Computed values

crystal, symmetry, method, remark, result, measured
Gd2MgIrO6, P21/c, DFT (r2SCAN), -, largest atomic moment 6.86 μB; magnetisation 1.30 T; lead of parallel spins over the best other order -5 meV per magnetic atom, -
tetragonal ScMn2Ga5, I4/mmm, DFT (r2SCAN), -, largest atomic moment 3.40 μB; magnetisation 0.00 T; size of the spin polarisation at Fermi level 0.00 %; lead of parallel spins over the best other order -13 meV per magnetic atom, -
orthorhombic Bi2Fe4O9, Pbam, r2SCAN+rVV10, -, largest atomic moment 3.81 μB; magnetisation 0.00 T; lead of parallel spins over the best other order -289 meV per magnetic atom, "ordered moment 3.52 μB (single crystal, for Fe, 15 K, single-crystal neutron diffraction)"
triclinic La8V7MoO32, P1, hybrid DFT (HSE06), the magnetic order is undecided, largest atomic moment 0.41 μB; magnetisation 0.02 T, -
monoclinic Sr2ScIrO6, C2/m, DFT (r2SCAN), -, largest atomic moment 0.83 μB; magnetisation 0.18 T; size of the spin polarisation at Fermi level 100 %; lead of parallel spins over the best other order 34 meV per magnetic atom, -
triclinic Cd31Be8IrTe40, P1, r2SCAN+rVV10, -, largest atomic moment 1.36 μB; magnetisation 0.00 T; lead of parallel spins over the best other order -3 meV per magnetic atom, -
BaGdAgTe3, Cmcm, r2SCAN+rVV10, the magnetic order is undecided, largest atomic moment 7.02 μB; magnetisation 0.00 T; lead of parallel spins over the best other order 0.0 meV per magnetic atom, -
hexagonal Tm2Co3Os, P6_3/mmc, revTPSS, 4f moments left out; the magnetic order is undecided, largest atomic moment 0.78 μB; magnetisation 0.00 T; size of the spin polarisation at Fermi level 0.00 %; lead of parallel spins over the best other order -4 meV per magnetic atom, -
monoclinic Ag8Hg4Sn3TcSe16, Cm, r2SCAN+rVV10, the magnetic order is undecided, largest atomic moment 0.61 μB; magnetisation 0.00 T; lead of parallel spins over the best other order -1 meV per magnetic atom, -
cubic BiCu7O12, Im-3, DFT (r2SCAN), -, largest atomic moment 0.76 μB; magnetisation 0.00 T; lead of parallel spins over the best other order -104 meV per magnetic atom, -
triclinic Mn13Ge2, P-1, DFT (r2SCAN), -, largest atomic moment 3.78 μB; magnetisation 0.00 T; size of the spin polarisation at Fermi level 0.00 %; lead of parallel spins over the best other order -148 meV per magnetic atom, -
ScNbSi, P4/nmm, DFT (r2SCAN), the magnetic order is undecided, largest atomic moment 0.25 μB; magnetisation 0.12 T; size of the spin polarisation at Fermi level 16 %; lead of parallel spins over the best other order 3 meV per magnetic atom, -
cubic TiMnFe4, F-43m, DFT (r2SCAN), -, largest atomic moment 3.64 μB; magnetisation 1.71 T; size of the spin polarisation at Fermi level 69 %; lead of parallel spins over the best other order 137 meV per magnetic atom, -
cubic RuIn31Sb32, P-43m, r2SCAN+rVV10, -, largest atomic moment 0.49 μB; magnetisation 0.00 T; size of the spin polarisation at Fermi level 0.00 %; lead of parallel spins over the best other order -6 meV per magnetic atom, -
RbScCl3, P63/mmc, r2SCAN+rVV10, the magnetic order is undecided, largest atomic moment 0.12 μB; magnetisation 0.02 T; size of the spin polarisation at Fermi level 52 %; lead of parallel spins over the best other order 1 meV per magnetic atom, -
Mg2Co3O8, R-3m, DFT (r2SCAN), the magnetic order is undecided, largest atomic moment 0.80 μB; magnetisation 0.28 T; lead of parallel spins over the best other order 1 meV per magnetic atom, -
orthorhombic KMnPO4·H2O, Pmn2_1, r2SCAN+U, -, largest atomic moment 4.21 μB; magnetisation 0.00 T; lead of parallel spins over the best other order -9 meV per magnetic atom, -
hexagonal PrFeCo4, P-6m2, DFT (r2SCAN), 4f moments left out, largest atomic moment 2.91 μB; magnetisation 1.20 T; size of the spin polarisation at Fermi level 53 %; lead of parallel spins over the best other order 72 meV per magnetic atom, -
rhombohedral La2NiCoO6, R-3, hybrid DFT (HSE06), -, largest atomic moment 1.63 μB; magnetisation 0.31 T; lead of parallel spins over the best other order 14 meV per magnetic atom, -
orthorhombic Eu2InGe, Pbcm, r2SCAN+rVV10, -, largest atomic moment 6.90 μB; magnetisation 1.57 T; size of the spin polarisation at Fermi level 62 %; lead of parallel spins over the best other order 5 meV per magnetic atom, -
monoclinic Rb18La5TiSb12O36, C2/m, hybrid DFT (HSE06), the magnetic order is undecided, largest atomic moment 0.73 μB; magnetisation 0.01 T, -
triclinic Ca16VSi7O32, P1, DFT (r2SCAN), the magnetic order is undecided, largest atomic moment 0.65 μB; magnetisation 0.02 T; lead of parallel spins over the best other order 0.0 meV per magnetic atom, -
rhombohedral CdNi2TeO6, R3, r2SCAN+U, -, largest atomic moment 1.69 μB; magnetisation 0.00 T; lead of parallel spins over the best other order -29 meV per magnetic atom, -
tetragonal Mn3Ge5, P-4n2, DFT (r2SCAN), -, largest atomic moment 2.94 μB; magnetisation 0.00 T; size of the spin polarisation at Fermi level 3 %; lead of parallel spins over the best other order -123 meV per magnetic atom, -